Compound  Space group  System  Method  Result  observed
Al₂InIr₃  P4/mmm, No. 123  -  PET-MAD-S 1.6 (machine-learned potential)  shear modulus (Hill average) 94.98 GPa; Young's modulus (Hill average) 245.1 GPa; elastic constant C11 332.8 GPa; elastic constant C12 94.18 GPa; elastic constant C13 159.6 GPa; elastic constant C33 259.5 GPa  -
Ni₂CaP₂O₈  R-3, No. 148  neutral vacancy on the O sublattice (3-fold site), simulation box of 52 atoms  r²SCAN  net spin moment of the cell 0.000 μB; largest spin moment on one atom 1.698 μB  -
TaTi₃C₂  P6₃/mmc, No. 194  N atom occupying a C lattice site, 1/16 substitution  r²SCAN  density of states within about 0.4 eV of the Fermi level 0.583 states/eV per atom  -
CaIrNi  C2/m  neutral Ir-on-Ni antisite, 36-atom cell  r²SCAN  density of states within about 0.4 eV of the Fermi level 0.668 states/eV per atom  -
Ga₂Rh₄FeCr  P4/mmm, No. 123  -  GGA-PBEsol  density of states within about 0.4 eV of the Fermi level 0.903 states/eV per atom; spin polarisation near the Fermi level -2.65 %; largest spin moment on one atom 3.229 μB  -
Te₂Se  P6₃mc, No. 186  two-dimensional crystal, 2 ML  DFT-LDA  mean electron effective mass 0.08 m_e  -
Bi₂MgBa₂(110) slab  Cmc2₁, No. 36  19.2 Å slab  HSE  surface energy 0.6 J/m2  -
magnesium orthogermanate(110) slab  Pbam, No. 55  8.9 Å slab  HSE  ionization energy 6.0 eV  -
Pt₂Co(110) slab  I4₁/amd, No. 141  6.7 Å slab  r²SCAN  work function 4.8 eV  -
CaPd2Sn  -  (001) film, about 11 Å thick (on the ordered crystal's own axes)  r²SCAN  density of states within about 0.2 eV of the Fermi level 0.372 states/eV per atom  -
Lu₄Sr₃O₉  R3, No. 146  -  MACE-MPA-0 (machine-learned potential)  formation energy -3.5 eV/atom  -
Zn₃Sr₂  Cmce, No. 64  -  HSE  calculated band gap 0.0 eV  -
Al₂CaSe₄(100) slab  I422, No. 97  14.9 Å slab  HISS  calculated smallest direct gap 4.134 eV  -
CoRuVSi₃  R3m, No. 160  -  r2SCAN+SOC  density of states within about 0.4 eV of the Fermi level 0.553 states/eV per atom  -
BiZr₂O₂(101) slab  I4/mmm, No. 139  3.5 Å slab  GGA-PBEsol  surface energy 1.2 J/m2  -
ramsdellite titanium(IV) oxide  Pnma, No. 62  Cr atom occupying a Ti lattice site, 1/8 substitution  HSE  calculated widest gap near the Fermi level 2.600 eV; calculated gap between filled and empty levels 2.600 eV; net spin moment of the cell 2 μB; largest spin moment on one atom 1.774 μB  undoped TiO2 (anatase, I41/amd): band gap 3.2 eV